{"compound": "CaMn7O12", "space_group": "Im-3, #204", "method": "a Pourbaix diagram (r2SCAN, with tabulated energies of ions and oxides)", "maximum percentage of non-O, non-H atoms lost to dissolution or gas evolution at pH 14 from 0.6 to 1.5 V [%]": 100, "volume of O-bearing solid corrosion products normalised to the parent volume where the parent is least stable in the 0.6 to 1.5 V window at pH 14": 0.0, "highest energy above the Pourbaix hull at pH 14 for potentials from 0.6 to 1.5 V [eV per atom]": 0.35}
{"compound": "orthorhombic YCoO3", "method": "a Pourbaix diagram (r2SCAN+U, with tabulated energies of ions and oxides)", "maximum percentage of non-O, non-H atoms lost to dissolution or gas evolution at pH 14 from 0.6 to 1.5 V [%]": 50, "volume of O-bearing solid corrosion products normalised to the parent volume where the parent is least stable in the 0.6 to 1.5 V window at pH 14": 1.2, "highest energy above the Pourbaix hull at pH 14 for potentials from 0.6 to 1.5 V [eV per atom]": 0.10}